DFT results

Task: estimate the the Hubbard-I limit (on PBEsol, with multiplets scaled to measurement) result for Bi2AuSm [P4/nmm].
Answer: f-ion valence in the Hubbard-I approximation 3 and valence-band-to-f charge-transfer energy in the Hubbard-I approximation 0.7 eV

Q: What does the Hubbard-I limit (on PBEsol, with multiplets scaled as the lanthanides' are) give for UCoC2 [P4/nmm]?
A: The f-ion valence in the Hubbard-I approximation is 4 and the valence-band-to-f charge-transfer energy in the Hubbard-I approximation is 0.9 eV.

Q: What does the Hubbard-I limit (on PBEsol, with multiplets scaled to measurement) give for ZnBeEu2Si2 [Pmmn]?
A: The f-ion valence in the Hubbard-I approximation is 2.

Q: What does the Hubbard-I limit (on PBEsol, with multiplets scaled to measurement) give for GaMgCe [P-62m]?
A: The f-ion valence in the Hubbard-I approximation is 3 and the valence-band-to-f charge-transfer energy in the Hubbard-I approximation is 3.7 eV.

Q: What does the Hubbard-I limit (on PBEsol, with multiplets scaled to measurement) give for EuCaNH [R-3m]?
A: The f-ion valence in the Hubbard-I approximation is 2.

Q: What does the Hubbard-I limit (on PBEsol, with multiplets scaled to measurement) give for L21 InAu2Gd?
A: The f-ion valence in the Hubbard-I approximation is 3 and the valence-band-to-f charge-transfer energy in the Hubbard-I approximation is 4.6 eV.

Q: What does the Hubbard-I limit (on PBEsol, with multiplets scaled to measurement) give for Sc2YCeO6 [Pmn2_1]?
A: The f-ion valence in the Hubbard-I approximation is 3 and the valence-band-to-f charge-transfer energy in the Hubbard-I approximation is 6.9 eV.

Q: What does the Hubbard-I limit (on PBEsol, with multiplets scaled to measurement) give for PtEuN [P4_2/mmc]?
A: The f-ion valence in the Hubbard-I approximation is 2.

Q: What does the Hubbard-I limit (on PBEsol, with multiplets scaled to measurement) give for barite-type EuSO4?
A: The f-ion valence in the Hubbard-I approximation is 2.

Task: estimate the the Hubbard-I limit (on PBEsol, with multiplets scaled to measurement) result for Eu2PBr2 [P-3m1].
Answer: f-ion valence in the Hubbard-I approximation 2.5 and valence-band-to-f charge-transfer energy in the Hubbard-I approximation 0.6 eV

Q: What does the Hubbard-I limit (on PBEsol, with multiplets scaled to measurement) give for CeNaCs2I6 [Fm-3m]?
A: The f-ion valence in the Hubbard-I approximation is 3 and the valence-band-to-f charge-transfer energy in the Hubbard-I approximation is 4.6 eV.

Task: estimate the the Hubbard-I limit (on PBEsol, with multiplets scaled to measurement) result for YbLaSb [I4/mmm].
Answer: f-ion valence in the Hubbard-I approximation 2